Computed values

monoclinic Ga2S3 (space group Cc) by r2SCAN meta-GGA → calculated maximum bandgap in the neighbourhood of the Fermi energy 2.319 eV, calculated HOMO-LUMO gap 2.319 eV; vs observed: band gap = 3.2 eV
monoclinic ordered Ge0.25Si0.75O2 (space group P2/m) by DFT (PBEsol) → calculated maximum bandgap in the neighbourhood of the Fermi energy 3.849 eV, calculated HOMO-LUMO gap 3.849 eV
GaAl5P3As3 (space group P3m1) by r2SCAN meta-GGA → calculated maximum bandgap in the neighbourhood of the Fermi energy 1.686 eV, calculated HOMO-LUMO gap 1.686 eV
GeSb2SeTe3, neutral Te vacancy (next to 3 Ge) in a sheet, 28-atom cell by DFT-LDA → calculated maximum bandgap in the neighbourhood of the Fermi energy 0.361 eV, calculated HOMO-LUMO gap 0.000 eV
NbVO5 (space group Cc), Cl substituting for O (site 5 of 5), 1 in 20 by r2SCAN meta-GGA → calculated maximum bandgap in the neighbourhood of the Fermi energy 1.468 eV, calculated HOMO-LUMO gap 0.735 eV
YNbO4 (space group P21) by HSE06@PBE → calculated maximum bandgap in the neighbourhood of the Fermi energy 4.704 eV, calculated HOMO-LUMO gap 4.704 eV; vs observed: YNbO4 (C2/c): band gap = 4.1 eV (powder, absorption edge and luminescence excitation)
hexagonal GaAl2N3 (space group P6_3mc), gallium-site silicon, 25% Si substitution by HSE06 hybrid DFT (remark: doubtful) → calculated maximum bandgap in the neighbourhood of the Fermi energy 2.636 eV, net μ_spin per cell 0.185 μ_B, maximum site-projected spin moment 0.041 μ_B; vs observed: GaAl2N3 (alloy, P63mc): band gap = 4.87 eV (film, optical transmittance and reflectance)
tetragonal potassium tetrafluoroaurate (space group I4/mcm), neutral fluorine interstitial, periodic cell with 24 atoms by HSE06@PBE (remark: doubtful) → calculated maximum bandgap in the neighbourhood of the Fermi energy 2.295 eV
SnGe4SiN8 (space group C2/m), neutral Si-on-Ge antisite (6-fold site), 28-atom cell by revPBE → calculated maximum bandgap in the neighbourhood of the Fermi energy 1.549 eV, calculated HOMO-LUMO gap 1.549 eV
Cs3AlO3 (space group P21/c), P substituting for O (site 2 of 3), 1 in 12 by HSE06@PBE (remark: doubtful) → calculated maximum bandgap in the neighbourhood of the Fermi energy 1.546 eV
tetragonal ZIS (space group I4_1/amd) by HSEsol → calculated maximum bandgap in the neighbourhood of the Fermi energy 2.376 eV, calculated HOMO-LUMO gap 2.376 eV; vs observed: ZnIn2S4 (phase not stated): band gap = 2.2 eV
titanium trichloride, freestanding sheet by DFT (PBE) → calculated maximum bandgap in the neighbourhood of the Fermi energy 2.497 eV, calculated HOMO-LUMO gap 0.000 eV
rhombohedral BiSbSTe2 (space group R3m) by HSE06@PBE → calculated maximum bandgap in the neighbourhood of the Fermi energy 0.335 eV, calculated HOMO-LUMO gap 0.335 eV
monoclinic sodium manganese dioxide (space group P2/c), manganese-site cobalt, site fraction 1/8 by DFT (PBE) (remark: doubtful: the run may have ended in a false, metastable or unconverged electronic or spin state) → calculated maximum bandgap in the neighbourhood of the Fermi energy 0.322 eV, calculated HOMO-LUMO gap 0.225 eV
trigonal Si6C5Ge (space group P31m), silicon-site phosphorus (site 3 of 3), site fraction 1/18 by rVV10 → calculated maximum bandgap in the neighbourhood of the Fermi energy 0.799 eV, calculated HOMO-LUMO gap 0.000 eV
B3N2P (space group Cm), O substituting for N (site 1 of 4), 1 in 12 by HSE06@PBE → calculated maximum bandgap in the neighbourhood of the Fermi energy 1.345 eV, calculated HOMO-LUMO gap 1.345 eV, net μ_spin per cell 1 μ_B, maximum site-projected spin moment 0.136 μ_B